DFT (r2SCAN) predicts that a (10-10) film of Mo2GaC (about 8 Å thick, with Al for the outermost Ga) has a WF of 4.27 eV.

DFT-LDA predicts that a sheet of VSe2 (space group Cmce) (4 layers) has a WF of 5.78 eV. In the lab, VSe2 (P-3m1) shows a work function of 5 eV (film, 1 layer, 300 K, synchrotron photoemission).

DFT (PBEsol) predicts that the (110) surface of AuTa (space group #123) (t_film = 12.2 Å) has a WF of 4.45 eV.

WC gives the (001) surface of Au2SnBi (space group Pmmn) (7.8 Å film) a WF of 4.24 eV.

HISS+SOC predicts that the (100) surface of La2AgCu (space group Pmn21) (7.0 Å film) has a WF of 3.06 eV.

DFT (PBEsol) predicts that the (110) surface of CuRhYLa (space group #216) (t_film = 4.9 Å) has a WF of 2.71 eV.

sX-LDA gives the (110) surface of AuMgCa2 (space group #123) (t_film = 5.1 Å) (remark: doubtful) a WF of 2.87 eV.

hybrid DFT (HSE06) predicts that the (110) surface of MoNb4 (space group #87) (t_film = 10.3 Å) has a WF of 3.68 eV.

BLYP predicts that the (11-20) surface of NiPdF2 (space group #166) (t_film = 8.6 Å) has a WF of 3.99 eV.

hybrid DFT (HSE06) predicts that the (110) surface of Zr3Hf2C2N3 (space group #139) (t_film = 6.9 Å) has a WF of 2.56 eV.

DFT (r2SCAN) gives the (11-20) surface of Nb2SC MAX phase (t_film = 6.5 Å) a WF of 4.10 eV.

HISS predicts that the (10-10) surface of ScAl2 (space group P63/mmc) (4.6 Å film) has a WF of 3.65 eV.

HISS predicts that the (110) surface of CsCl-type PdCa (t_film = 7.4 Å) has a WF of 3.23 eV.

mBEEF gives a sheet of ScIBr (space group P21/m) (1 layer) a WF of 3.41 eV.

HSE12s+SOC gives the (100) surface of ScAsTe (space group #129) (t_film = 7.8 Å) (remark: doubtful: this k-mesh is coarse for a metal) a WF of 5.01 eV.

hybrid DFT (HSE06) predicts that the (110) surface of WTiN (space group #109) (t_film = 8.9 Å) has a WF of 3.47 eV.